Within PET-OMat-S (machine-learned potential), LaB<sub>6</sub> (#221) (lattice parameters set to CaB<sub>6</sub> values) is found to have a shear modulus (Hill average) of 122.6 GPa, a Young's modulus (Hill average) of 297.4 GPa, an elastic constant C11 of 463.7 GPa, an elastic constant C12 of 27.59 GPa, an elastic constant C44 of 81.66 GPa and a Poisson's ratio (Hill average) of 0.213. Experimentally, unstrained LaB6 (Pm-3m) has a Young's modulus of 400 GPa, a C11 of 474 GPa (single crystal, 200 K, ultrasonic), a C12 of 18.2 GPa (single crystal, 300 K, sound velocity), a C44 of 84 GPa (single crystal, 200 K, ultrasonic) and a Poisson's ratio of 0.2.
In5Al3PSb7 (Pmm2) was studied in PET-OMAD-S (machine-learned potential), where its shear modulus (Hill average) equals 21.88 GPa, its Young's modulus (Hill average) equals 56.86 GPa, its Poisson's ratio (Hill average) equals 0.299, its Vickers hardness (empirical estimate) equals 3.304 GPa, its longitudinal speed of sound in a polycrystal equals 3.858 km/s and its transverse speed of sound in a polycrystal equals 2.065 km/s.
Within SevenNet-0 (machine-learned potential), BaCuMnTe<sub>3</sub> (#11) is found to have a shear modulus (Hill average) of 8.71 GPa, a Young's modulus (Hill average) of 23.77 GPa, a Poisson's ratio (Hill average) of 0.365, a longitudinal speed of sound in a polycrystal of 2.624 km/s, a transverse speed of sound in a polycrystal of 1.211 km/s and an elastic Debye temperature of 131.1 K.
Ta<sub>4</sub>Mn (#87) was studied in PET-OMat-S (machine-learned potential), where its shear modulus (Hill average) equals 57.77 GPa, its Young's modulus (Hill average) equals 158.0 GPa, its elastic constant C11 equals 263.7 GPa, its elastic constant C12 equals 156.7 GPa, its elastic constant C13 equals 163.2 GPa and its elastic constant C33 equals 294.0 GPa.
Cs2VBr4I2 (I4/mmm) was studied in SevenNet-l3i5 (machine-learned potential), where its shear modulus (Hill average) equals 2.94 GPa, its Young's modulus (Hill average) equals 7.70 GPa, its elastic constant C11 equals 11.26 GPa, its elastic constant C12 equals 4.27 GPa, its elastic constant C13 equals 5.10 GPa and its elastic constant C33 equals 9.14 GPa.
Within EAM (force field), Ti<sub>2</sub>MoNi (#123) is found to have a shear modulus (Hill average) of 59.97 GPa, a Young's modulus (Hill average) of 157.4 GPa, an elastic constant C11 of 199.7 GPa, an elastic constant C12 of 112.6 GPa, an elastic constant C13 of 117.7 GPa and an elastic constant C33 of 165.0 GPa.
Within PET-OMat-S (machine-learned potential), LaHf<sub>5</sub>N<sub>4</sub> (#12) is found to have a shear modulus (Hill average) of 81.58 GPa, a Young's modulus (Hill average) of 210.7 GPa, a Poisson's ratio (Hill average) of 0.291, a longitudinal speed of sound in a polycrystal of 4.864 km/s, a transverse speed of sound in a polycrystal of 2.638 km/s and an elastic Debye temperature of 352.2 K.
ZnHg<sub>3</sub>STe<sub>3</sub> (#25) was studied in Stillinger-Weber (force field), where its shear modulus (Hill average) equals 16.52 GPa, its Young's modulus (Hill average) equals 44.66 GPa, its Poisson's ratio (Hill average) equals 0.352, its longitudinal speed of sound in a polycrystal equals 3.095 km/s, its transverse speed of sound in a polycrystal equals 1.479 km/s and its elastic Debye temperature equals 159.8 K.
Ga<sub>3</sub>Al<sub>2</sub>N<sub>4</sub>As (#8) was studied in SevenNet-0 (machine-learned potential), where its shear modulus (Hill average) equals 51.34 GPa, its Young's modulus (Hill average) equals 135.0 GPa, its Poisson's ratio (Hill average) equals 0.315, its Vickers hardness (empirical estimate) equals 7.753 GPa, its longitudinal speed of sound in a polycrystal equals 6.196 km/s and its transverse speed of sound in a polycrystal equals 3.222 km/s.
Within SevenNet-l3i5 (machine-learned potential), CsRbMnF5 (Pmmm) is found to have a shear modulus (Hill average) of 9.78 GPa, a Young's modulus (Hill average) of 25.18 GPa, a Poisson's ratio (Hill average) of 0.287, a longitudinal speed of sound in a polycrystal of 3.040 km/s, a transverse speed of sound in a polycrystal of 1.661 km/s and an elastic Debye temperature of 198.1 K.
Within MACE-MPA-0 (machine-learned potential), MgGeS<sub>3</sub> (#62) is found to have a shear modulus (Hill average) of 21.78 GPa, a Young's modulus (Hill average) of 57.74 GPa, a Poisson's ratio (Hill average) of 0.325, a longitudinal speed of sound in a polycrystal of 4.953 km/s, a transverse speed of sound in a polycrystal of 2.520 km/s and an elastic Debye temperature of 316.8 K.
Within PET-MAD-S 1.6 (machine-learned potential), CaHfN<sub>2</sub> (#141) is found to have a shear modulus (Hill average) of 65.82 GPa, a Young's modulus (Hill average) of 174.9 GPa, an elastic constant C11 of 362.9 GPa, an elastic constant C12 of 88.84 GPa, an elastic constant C13 of 74.50 GPa and an elastic constant C33 of 331.0 GPa.
MnPd<sub>2</sub>In (#139) was studied in MACE-MPA-0 (machine-learned potential) (remark: doubtful: it relaxed to a cell whose proportions differ from the given one's by over 8%), where its shear modulus (Hill average) equals 41.65 GPa, its Young's modulus (Hill average) equals 112.7 GPa, its elastic constant C11 equals 179.4 GPa, its elastic constant C12 equals 72.39 GPa, its elastic constant C13 equals 125.8 GPa and its elastic constant C33 equals 165.1 GPa.
ordered Sn<sub>0.5</sub>Ge<sub>1.5</sub>O<sub>3</sub> (#146) was studied in rev-vdW-DF2, where its shear modulus (Hill average) equals 23.21 GPa, its Young's modulus (Hill average) equals 58.76 GPa, its elastic constant C11 equals 178.2 GPa, its elastic constant C12 equals 63.00 GPa and its elastic constant C13 equals 12.41 GPa.
Within SevenNet-l3i5 (machine-learned potential), Ni<sub>2</sub>AgCuSn<sub>4</sub> (#164) is found to have a shear modulus (Hill average) of 22.72 GPa, a Young's modulus (Hill average) of 62.14 GPa, an elastic constant C11 of 103.4 GPa, an elastic constant C12 of 74.83 GPa, an elastic constant C13 of 56.70 GPa and an elastic constant C33 of 120.7 GPa.
Zr<sub>3</sub>TaC<sub>4</sub> (#221) was studied in PET-MAD-S 1.6 (machine-learned potential), where its shear modulus (Hill average) equals 157.1 GPa, its Young's modulus (Hill average) equals 380.1 GPa, its elastic constant C11 equals 495.7 GPa, its elastic constant C12 equals 79.64 GPa, its elastic constant C44 equals 130.0 GPa and its Poisson's ratio (Hill average) equals 0.210.
W<sub>4</sub>CoRhAl<sub>6</sub> (#164) was studied in PET-OMat-S (machine-learned potential), where its shear modulus (Hill average) equals 122.0 GPa, its Young's modulus (Hill average) equals 300.5 GPa, its elastic constant C11 equals 339.9 GPa, its elastic constant C12 equals 79.80 GPa, its elastic constant C13 equals 111.2 GPa and its elastic constant C33 equals 406.1 GPa.
cubic CsPbBr<sub>3</sub> was studied in PET-MAD-S 1.6 (machine-learned potential), where its shear modulus (Hill average) equals 8.35 GPa, its Young's modulus (Hill average) equals 21.98 GPa, its elastic constant C11 equals 44.29 GPa, its elastic constant C12 equals 7.71 GPa, its elastic constant C44 equals 4.64 GPa and its Poisson's ratio (Hill average) equals 0.316. As measured, it has a C44 of 2.45 GPa (at 420 K, by inelastic neutron scattering, on a single crystal). As measured, CsPbBr3 (Pnma) has a Young's modulus of 15.8 GPa.
HgCdSeTe (#156) was studied in SevenNet-0 (machine-learned potential), where its shear modulus (Hill average) equals 8.66 GPa, its Young's modulus (Hill average) equals 24.09 GPa, its elastic constant C11 equals 46.93 GPa, its elastic constant C12 equals 32.65 GPa, its elastic constant C13 equals 28.69 GPa and its elastic constant C33 equals 56.78 GPa.
Within SevenNet-0 (machine-learned potential), Mn3Ir (Pm-3m) (remark: doubtful: the cell is unstable against strain in DFT) is found to have a shear modulus (Hill average) of 97.98 GPa, a Young's modulus (Hill average) of 270.2 GPa, an elastic constant C11 of 433.4 GPa, an elastic constant C12 of 340.3 GPa, an elastic constant C44 of 160.4 GPa and a Poisson's ratio (Hill average) of 0.379.
Within PET-OMAD-S (machine-learned potential), Li<sub>2</sub>CaAg<sub>2</sub>Bi<sub>2</sub> (#166) is found to have a shear modulus (Hill average) of 19.58 GPa, a Young's modulus (Hill average) of 50.59 GPa, an elastic constant C11 of 90.43 GPa, an elastic constant C12 of 32.51 GPa, an elastic constant C13 of 17.69 GPa and an elastic constant C33 of 59.73 GPa.
KNbSe2 (P63/mmc) was studied in SG4, where its shear modulus (Hill average) equals 41.25 GPa, its Young's modulus (Hill average) equals 101.9 GPa, its elastic constant C11 equals 118.9 GPa, its elastic constant C12 equals 39.44 GPa and its elastic constant C13 equals 31.91 GPa.
KHgNO<sub>3</sub>Cl<sub>2</sub> (#194) was studied in SevenNet-l3i5 (machine-learned potential), where its shear modulus (Hill average) equals 3.57 GPa, its Young's modulus (Hill average) equals 9.87 GPa, its elastic constant C11 equals 22.65 GPa, its elastic constant C12 equals 15.96 GPa, its elastic constant C13 equals 11.44 GPa and its elastic constant C33 equals 13.83 GPa.
Zr<sub>2</sub>VRh<sub>3</sub> (#71) was studied in PET-OMat-S (machine-learned potential), where its shear modulus (Hill average) equals 40.24 GPa, its Young's modulus (Hill average) equals 111.9 GPa, its Poisson's ratio (Hill average) equals 0.391, its longitudinal speed of sound in a polycrystal equals 5.033 km/s, its transverse speed of sound in a polycrystal equals 2.132 km/s and its elastic Debye temperature equals 279.4 K.